DFT results

compound & space group & system & method & remark & result & experimental value \\
\hline
Sr2H3I & P-3m1 & - & HSEsol & - & calculated maximum gap around the Fermi energy 2.787 eV; calculated energy separation between the highest filled and lowest empty states 2.787 eV & - \\
Mo1 Nb1 W1 & P3m1 & - & PBEsol & - & V/N 16.1 Å^3/atom & - \\
Ta4Nb4CP7 & Imm2 & - & rev-vdW-DF2 & doubtful & DOS within ~0.4 eV of E$_{F}$ 0.358 states/eV per atom & - \\
ordered W$_{0.5}$Mo$_{0.5}$Se$_{2}$ & C2/m & two-dimensional crystal, thickness of 3 layers & optB88-vdW & - & calculated minimum direct energy gap 1.229 eV & bulk W0.5Mo0.5Se2 (alloy, P63/mmc): smallest direct gap 1.6 eV (80 K, reflectance) \\
Mg1 Ti1 & Pm$\bar{3}$m & - & PBEsol & - & unit-cell edge length a 3.325 angstrom; ρ 3.261 g/cm^3; average nearest-neighbor distance 2.879 angstrom; minimum interatomic distance 2.879 angstrom & - \\
Hg1 I4 Li2 & P$\bar{4}$2m & - & PET-OMat-S (machine-learned potential) & - & C$_{44}$ 7.41 GPa; maximum zone-centre phonon frequency ω$_{max}$ of the modelled cell 281.4 1/cm; Poisson's ratio (Voigt–Reuss–Hill average) 0.312; polycrystalline longitudinal elastic wave velocity v$_{l}$ 1.929 km/s; isotropic aggregate V$_{S}$ 1.008 km/s; θ$_{D}$^el 99.43 K & - \\
Sb1 Sc1 Te3 & P2/m & two-dimensional crystal, thickness of 2 layers & PBE+D3(BJ) & - & valence band maximum below the vacuum level 5.16 eV & - \\
B1 Ta1 & Cmcm & (001) face, 9.4 Å thick & PBEsol & - & surface formation energy 3.80 J m-2 & - \\
bcc Fe & Im$\bar{3}$m & (001) face, 8.5 Å thick & PBE & - & average nearest-neighbor distance 2.466 angstrom; height difference between the highest and lowest nuclei in the film 7.223 angstrom; minimum interatomic distance 2.456 angstrom & - \\
Al5 As4 Ga1 P2 & Cm & (010) face, 18.0 Å thick & PBE & - & electron affinity 4.29 eV & - \\
As1 In3 P2 & I$\bar{4}$m2 & Sb at the As position (SbAs), 1 of 5 replaced & SevenNet-0 (machine-learned potential) & - & substitution energy 0.49 eV & - \\
cotunnite-type BaH$_{2}$ & - & (010) face, 4.1 Å thick & r²SCAN & - & electron affinity 1.21 eV & - \\